Computed values

Nb2C (space group Pnma); PET-MAD (a learned potential that was trained on r2SCAN), at its own relaxed structure and not DFT's; energy of formation: -0.59 eV per atom [measured: Nb2C (phase not stated): formation enthalpy = -0.656 eV/atom (298 K)]
Pd-In compound Pd2In3 (space group P-3m1); PET-OMat (a learned potential that was trained on PBE), at its own relaxed structure and not DFT's; energy of formation: -0.47 eV per atom [measured: formation enthalpy = -285 kJ/mol (300 K, high-temperature direct drop calorimetry)]
CsCl-type ScPd; HSE06; lattice constant a: 3.296 Å [measured: a = 3.283 Å (experimental lattice constant quoted from earlier work)]
Cd1 Cu2 S4 Si1 (space group Pmn21); rev-vdW-DF2; volume: 19.3 Å³ per atom [measured: volume = 19.24 Å³/atom (diffraction)]
fluorite CdF2; HSE06; elastic constant C33: 182 GPa; elastic constant C44: 19.6 GPa; elastic constant C66: 19.6 GPa [measured: C44 = 21.75 GPa (fluorite, single crystal, 300 K, ultrasonic)]
Zr2InC MAX phase (space group P63/mmc); optB86b-vdW; energy of formation: -0.78 eV per atom
zinc-blende CuI; vdW-DF-cx; volume: 26.8 Å³ per atom [measured: volume = 29.08 Å³/atom (diffraction)]
tetragonal Fe2B (space group I4/mcm); LDA; lattice constant a: 4.929 Å; lattice constant c: 4.066 Å [measured: a = 5.11 Å (tetragonal)]
orthorhombic GdAlO3; LAK; isotropic shear modulus: 122 GPa; isotropic Young's modulus: 305 GPa; isotropic Poisson's ratio: 0.246; elastic constant C11: 299 GPa; elastic constant C12: 123 GPa; elastic constant C13: 117 GPa [measured: shear modulus = 120 GPa (perovskite, isotropic aggregate value)]
Bi3O4Cl (space group C2/c); SCAN; energy of formation: -1.20 eV per atom
Heusler Ru2MnSi; r2SCAN+D4; volume: 12.6 Å³ per atom
palmierite-type Sr3(PO4)2, at the r2SCAN geometry; RPA; bulk modulus: 101 GPa [measured: bulk modulus = 89.5 GPa (powder, room-temperature synchrotron XRD in multianvil press to 20 GPa)]
hcp Cd; SCAN; elastic constant C33: 43.7 GPa; elastic constant C44: 17.2 GPa; elastic constant C66: 42.8 GPa [measured: C33 = 51 GPa (hcp, single crystal), C44 = 18.5 GPa (hcp, single crystal), C66 = 36.5 GPa (hexagonal, single crystal)]
CdCl2-type NiI2 (space group R-3m), on the r2SCAN+D3 structure; HSE06 (remark: on the structure from r²SCAN+D3); electronic permittivity: 5.60
braunite Mn7SiO12; HSE06+D3 (remark: D3 may have made this false); spin moment of Mn: 4.26 μB
mercury chloride (HgCl2) (space group Pnma); HSE06 (remark: it relaxed far from the starting structure); calculated least direct gap: 4.44 eV [measured: band gap = 4.4 eV]